DFT results

Compound  Space group  Case  Functional  Remark  Result  experiment
Ba₂LaPt₃Sn₃  No. 155  -  GGA-PBEsol  -  E_form -0.79 eV atom⁻¹  -
PtSeO4  I-4  -  HSE  -  computed energy band gap 2.87 eV  -
Mg₂ZrTiO₆  No. 12  -  r²SCAN  -  lowest zone-centre optic mode frequency (negative when imaginary) -149.6 1/cm; direction-averaged optical dielectric constant 4.792; direction-averaged n(0) 2.189  -
Sn₂TiSe₄Te₂  No. 12  -  rVV10  doubtful: it relaxed to a cell whose proportions differ from the given one's by over 8%  density of states within about 0.2 eV of the Fermi energy 0.376 states/eV per atom; Voigt–Reuss–Hill shear modulus 10.27 GPa; E_VRH 27.04 GPa; isotropic Poisson ratio (VRH) 0.317  -
Mn₂CoAl  No. 216  (110) in-plane biaxial strain of +3%  HSE  -  energy relative to the unstrained structure 13.36 meV atom⁻¹; half-trace of the in-plane stress tensor (compression negative) 5.748 GPa  -
La₄CuIn₃  No. 25  uniaxial strain ∥ [010]: -1%  r²SCAN  -  lowest zone-centre optic mode frequency (negative when imaginary) 25.91 1/cm  -
Ba₃InO  No. 221  (001) in-plane biaxial strain of +2%  GGA-PBEsol  -  density of states within about 0.2 eV of the Fermi energy 0.922 states/eV per atom; free-carrier plasma energy averaged over all directions 3.169 eV; ħω_p,ab 3.146 eV; ω_p ∥ c 3.215 eV; ρ_0λ averaged over transport directions 17.23 10⁻¹⁶ Ω m²; (ρλ)_ab 17.62 10⁻¹⁶ Ω m²  -
CsHF  No. 12  -  r²SCAN  -  E_form -1.88 eV atom⁻¹  -
AlN  F-43m  +1.5% uniaxial strain along [111]  MEAM (force field)  -  atomic volume 10.5 Å³ per atom  unstrained AlN (P63mc): volume 10.43 Å³/atom (diffraction)
NaGaO₂  No. 122  -  HSE  without LO-TO splitting  highest optical phonon frequency at Γ 748 1/cm  -
Ag₂CdSnSe₄  No. 121  (110) in-plane biaxial strain of +4.5%  B1WC  doubtful: the run may have ended in a false, metastable or unconverged electronic or spin state  computed energy band gap 0.17 eV  -
RuPt₇  No. 225  -  PET-OMAD-S (machine-learned potential)  -  bulk elastic modulus 280 GPa  -